First-principles data

Cd<sub>3</sub>Mn<sub>3</sub>S<sub>2</sub>Se<sub>4</sub> in P-3m1, no. 164 was studied in DFT-PBEsol (remark: not the ground state), where its ρ<sub>calc</sub> equals 6.274 g/cm³, its avg. NN distance r<sub>NN</sub> equals 2.649 Å, its a equals 3.792 Å, its length of lattice vector c equals 18.75 Å and its mean bond length between the Mn site and its 6 nearest neighbours equals 2.645 Å.

When AuSn2 (Pbca) is measured, the band gap is 0 eV (a metal, no gap). Within DFT-HSE06, AuSn<sub>2</sub> in I4/mcm, no. 140 (remark: doubtful: it relaxed to a cell whose proportions differ from the given one's by over 8%) is found to have a calculated band-gap energy of 0.0 eV.

Within HSE06+D3, AuAlSeS in Pma2, no. 28 is found to have a V/N of 24 Å^3/atom.

Be<sub>2</sub>CuInTe<sub>4</sub> in I-42m, no. 121 was studied in DFT-r2SCAN (remark: without LO-TO splitting), where its top zone-centre optical mode equals 449 cm⁻¹.

As measured, S (Fddd) has a volume of 25.32 Å³/atom (diffraction). sulfur in C222<sub>1</sub>, no. 20 was studied in rVV10, where its V/N equals 25 Å^3/atom.

Within DFT-HSE06, ScRhTe in F-43m, no. 216 (+0.75% biaxial strain in the (001) plane) is found to have a calculated direct gap E<sub>g</sub>,dir of 0.976 eV, a strain energy of 1.401 meV atom⁻¹ and a ⟨σ<sub>∥</sub>⟩ (tension positive) of 1.460 GPa.

Within DFT-r2SCAN, ordered Hf<sub>0.75</sub>Zr<sub>0.25</sub>N in Cmmm, no. 65 is found to have a total EPC strength λ of 0.914 and a mean free path of electrons at 300 K of 4.201 nm.

Within DFT-r2SCAN, Ga5P4Sb in Imm2 (+0.5% biaxial strain in the (100) plane) (remark: without LO-TO splitting) is found to have a top zone-centre optical mode of 376 cm⁻¹.

When unstrained LiI (Fm-3m) is measured, the optical gap is 5.94 eV (lowest exciton peak). lithium iodide in P-3m1, no. 164 (-0.5% uniaxial strain along [1-100]) was studied in HSE06+D3, where its calculated direct gap E<sub>g</sub>,dir equals 5.225 eV, its strain energy equals 0.044 meV atom⁻¹ and its uniaxial stress (tension positive) equals -0.062 GPa.

stannite Cu2CdSnS4 in I-42m was studied in DFT-PBEsol, where its formation enthalpy equals -0.4 eV atom⁻¹.

Ca2VO3 in Immm (-1.6% uniaxial strain along [010]) was studied in PBEsol+DMFT, where its calculated band-gap energy equals 3.4 eV.

La<sub>2</sub>MgZnN in P4/mmm, no. 123 (at 4.5 GPa) was studied in HISS, where its wavenumber of the lowest-lying optical phonon at the Brillouin zone centre (negative if imaginary) equals -71.27 cm⁻¹.

Ta2Pb in I4/mmm was studied in r2SCAN+SOC, where its V/N equals 20 Å^3/atom.

Within r2SCAN+SOC, TiMo<sub>2</sub>Si<sub>2</sub>C<sub>5</sub> in R3m, no. 160 (+2% biaxial strain in the (0001) plane) is found to have a mean density of states in a window of roughly ±0.2 eV centred on E<sub>F</sub> of 0.394 states/eV per atom, a strain energy of 10.88 meV atom⁻¹ and a ⟨σ<sub>∥</sub>⟩ (tension positive) of 7.162 GPa.

HfTaNb2N4 in P4mm was studied in DFT-PBEsol, where its V/N equals 11 Å^3/atom.

Within PBEsol+DMFT, Tc2As3P5 in P1 is found to have a largest persistent d-electron local moment in the paramagnet of 0.062 μ_B and a maximum instantaneous local moment of a d shell of 1.566 μ_B.

Within SG4, ordered Hg<sub>0.2</sub>Zn<sub>0.8</sub>S<sub>0.4</sub>Se<sub>0.6</sub> in R3m, no. 160 is found to have a harmonic average of the effective mass of holes over crystal directions of 0.252 m_0.

Within DFT-PBEsol, BaScSiF in P4/nmm, no. 129 (+1.5% biaxial strain in the (100) plane) (remark: without LO-TO splitting) is found to have a top zone-centre optical mode of 308 cm⁻¹.

TaNbN2 in Pmma was studied in PET-OMat-S (machine-learned potential), where its V/N equals 11 Å^3/atom.

scheelite-type barium tungstate (-2% biaxial strain in the (001) plane) was studied in DFT-HSE06, where its calculated band-gap energy equals 6.4 eV.

Within SG4, SrBiAsO<sub>6</sub> in P312, no. 149 is found to have a V/N of 14 Å^3/atom.

Within DFT-r2SCAN, CaTiPt<sub>2</sub>Sn in I-4m2, no. 119 is found to have a ρ<sub>calc</sub> of 9.593 g/cm³, an avg. NN distance r<sub>NN</sub> of 2.743 Å, an a of 4.198 Å, a length of lattice vector c of 11.72 Å and a mean bond length between the Sn site and its 4 nearest neighbours of 2.667 Å.

In experiments on unstrained AgAlS2 (I-42d), the band gap is 3.13 eV (single crystal, room-temperature gap). chalcopyrite AgAlS2 in I-42d (+2% uniaxial strain along [001]) was studied in optB88-vdW, where its calculated band-gap energy equals 1.9 eV.

NiY<sub>2</sub>GeO<sub>6</sub> in R-3, no. 148 was studied in DFT-r2SCAN, where its total magnetic moment per atom equals 0.2 Bohr magnetons per atom.

Within DFT-HSE06, NaClF in I4/mmm, no. 139 is found to have a calculated band-gap energy of 3.6 eV.

ZrNi2As2 in I4/mmm was studied in DFT-PBEsol, where its formation enthalpy equals -0.6 eV atom⁻¹.

Within DFT-r2SCAN, KBaP in F-43m, no. 216 is found to have an electron band mass of 0.28 m_0.

Na<sub>2</sub>HgSiS<sub>4</sub> in I-42m, no. 121 (-3% uniaxial strain along [110]) was studied in PET-OMAD-S (machine-learned potential), where its V/N equals 24 Å^3/atom.

zircon-type hafnium silicate was studied in HSE06+BSE, where its E<sub>B</sub> of the lowest-lying direct exciton equals 0.999 eV, its E<sub>opt</sub> (first bright exciton) equals 6.183 eV and its RI at 589 nm (incl. excitons) equals 2.025.

Experiment gives ZrNi2Si2 (I4/mmm) a volume of 13.61 Å³/atom (diffraction). Within mBEEF, ZrNi2Si2 in I4/mmm is found to have a V/N of 13 Å^3/atom.

Sr<sub>2</sub>PtI in P2<sub>1</sub>/m, no. 11 was studied in HSE12, where its mean density of states in a window of roughly ±0.4 eV centred on E<sub>F</sub> equals 0.294 states/eV per atom.

Ca2Pb3O8 in C2/m was studied in DFT-PBEsol, where its static dielectric constant equals 12.